Computed values

With GGA-PBE, we obtain for GaAlO$_{3}$ (space group No. 155) (P = 2.5 GPa) (remark: without LO-TO splitting) a top zone-centre optical mode of 692 1/cm.

With PET-OMat-S (machine-learned potential), we obtain for MnTi$_{2}$PbO$_{6}$ (space group No. 146) (remark: without LO-TO splitting) a top zone-centre optical mode of 760 1/cm.

With PET-OMat-S (machine-learned potential), we obtain for Fe$_{5}$Pt$_{2}$Ni$_{3}$ (space group No. 123) (remark: without LO-TO splitting) a top zone-centre optical mode of 269 1/cm.

Calculations on HgIn (space group No. 166) ((0001) in-plane biaxial strain of +1.2%) with GGA-PBEsol (remark: without LO-TO splitting) yield a top zone-centre optical mode of 127 1/cm.

Calculations on InBi (space group No. 59) ((001) in-plane biaxial strain of -3%) with PET-OMAD-S (machine-learned potential) (remark: without LO-TO splitting) yield a top zone-centre optical mode of 119 1/cm.

Calculations on ordered ZnTe$_{0.75}$S$_{0.25}$ (space group No. 215) ((001) biaxial strain, ε$_{∥}$ = -2.4%, ε$_{⊥}$ = 0) with GGA-PBEsol (remark: without LO-TO splitting) yield a top zone-centre optical mode of 288 1/cm.

Calculations on LiMgAuSn (space group F-43m) with optB88-vdW (remark: without LO-TO splitting) yield a top zone-centre optical mode of 328 1/cm.

With DFT-LDA, we obtain for ordered Ge$_{0.125}$Si$_{0.875}$ (space group No. 6) (applied [010]–[100] shear of +4.5%) (remark: without LO-TO splitting) a top zone-centre optical mode of 509 1/cm.

With PET-OMat-S (machine-learned potential), we obtain for Cd7HgSe8 (space group P3m1) (remark: without LO-TO splitting) a top zone-centre optical mode of 183 1/cm.

Calculations on ordered AlAs$_{0.5}$Sb$_{0.5}$ (space group No. 156) ((0001) in-plane biaxial strain of +1%) with PET-OMAD-S (machine-learned potential) (remark: without LO-TO splitting) yield a top zone-centre optical mode of 342 1/cm.

Calculations on InGa$_{2}$N$_{2}$Bi (space group No. 156) with PET-OMAD-S (machine-learned potential) (remark: without LO-TO splitting) yield a top zone-centre optical mode of 675 1/cm.

Calculations on CuIn$_{2}$Te$_{4}$ (space group No. 82) with MACE-MPA-0 (machine-learned potential) (remark: without LO-TO splitting) yield a top zone-centre optical mode of 156 1/cm.

Calculations on a 2D slab of ordered W$_{0.5}$Mo$_{0.5}$S$_{2}$ (uniaxially strained in-plane by +3%, normal to a shortest lattice vector) with GGA-PBEsol (remark: without LO-TO splitting) yield a top zone-centre optical mode of 454 1/cm.

With GGA-PBE, we obtain for Mg$_{2}$TiSiO$_{6}$ (space group No. 146) (under uniaxial strain of +1% in the [0001] direction) (remark: without LO-TO splitting) a top zone-centre optical mode of 703 1/cm.

With rev-vdW-DF2, we obtain for InBN$_{2}$ (space group No. 189) (remark: without LO-TO splitting) a top zone-centre optical mode of 1384 1/cm.

Calculations on LiAlBiNbO$_{6}$ (space group No. 6) with CHGNet 0.3.0 (machine-learned potential) (remark: doubtful: it relaxed to a cell whose proportions differ from the given one's by over 8%; without LO-TO splitting) yield a top zone-centre optical mode of 732 1/cm.

Calculations on Mg$_{3}$Hg$_{3}$Zn$_{2}$Se$_{8}$ (space group No. 35) with PET-OMat-S (machine-learned potential) (remark: without LO-TO splitting) yield a top zone-centre optical mode of 294 1/cm.

Calculations on Li$_{2}$PdO$_{2}$ (space group No. 71) with PET-OMat-S (machine-learned potential) (remark: without LO-TO splitting) yield a top zone-centre optical mode of 592 1/cm.

With SCAN, we obtain for AgAu$_{2}$N (space group No. 123) ((001) in-plane biaxial strain of +1%) (remark: without LO-TO splitting) a top zone-centre optical mode of 445 1/cm.

With GFN1-xTB (tight binding), we obtain for a 2D slab of MoS$_{2}$ (uniaxially strained in-plane by -1.6%, normal to a shortest lattice vector) (remark: without LO-TO splitting) a top zone-centre optical mode of 413 1/cm.

With CHGNet 0.3.0 (machine-learned potential), we obtain for HfCrO$_{2}$ (space group No. 150) (remark: without LO-TO splitting) a top zone-centre optical mode of 539 1/cm.

Calculations on ScGaO$_{3}$ (space group No. 8) (fixed ScAlO$_{3}$ cell) with r²SCAN (remark: without LO-TO splitting) yield a top zone-centre optical mode of 788 1/cm.

Calculations on CdCuF3 (space group P2/m) with PET-MAD-S 1.6 (machine-learned potential) (remark: without LO-TO splitting) yield a top zone-centre optical mode of 551 1/cm.

Calculations on β-SiC ((001) in-plane biaxial strain of -1%) with MACE-MPA-0+D3(BJ) (machine-learned potential) (remark: without LO-TO splitting) yield a top zone-centre optical mode of 773 1/cm. When unstrained SiC (3C (zinc blende), F-43m) is measured, the highest zone-centre phonon is 797.5 cm⁻¹ (292 K, FTIR reflectance).

With MACE-MPA-0 (machine-learned potential), we obtain for TiTaN$_{2}$O (space group No. 69) (remark: without LO-TO splitting) a top zone-centre optical mode of 979 1/cm.

Calculations on K$_{2}$NiO$_{2}$ (space group No. 139) ((001) in-plane biaxial strain of -3.6%) with PW91 (remark: without LO-TO splitting) yield a top zone-centre optical mode of 793 1/cm.

Calculations on AgCrTe2 (space group R3m) (+3% biaxial strain in the (0001) plane, other dimensions held) with GGA-PBE (remark: without LO-TO splitting) yield a top zone-centre optical mode of 200 1/cm.

With MACE-MPA-0 (machine-learned potential), we obtain for BiGaO3 (space group I4/mcm) (remark: without LO-TO splitting) a top zone-centre optical mode of 654 1/cm.

With MACE-MPA-0 (machine-learned potential), we obtain for Ag$_{2}$NiSn (space group No. 225) (remark: without LO-TO splitting) a top zone-centre optical mode of 156 1/cm.

With PET-OMAD-S (machine-learned potential), we obtain for TiB$_{12}$C$_{2}$ (space group No. 166) (remark: without LO-TO splitting) a top zone-centre optical mode of 1083 1/cm.

With PET-MAD-S 1.6 (machine-learned potential), we obtain for Hg6SSe5 (space group P3m1) (remark: without LO-TO splitting) a top zone-centre optical mode of 239 1/cm.

With GGA-PBEsol, we obtain for sphalerite (ZnS) (applied [110]–[001] shear of +4.5%) (remark: without LO-TO splitting) a top zone-centre optical mode of 283 1/cm. Measurements on unstrained ZnS (F-43m) find a highest zone-centre phonon of 277.5 cm⁻¹ (16 K, Raman scattering).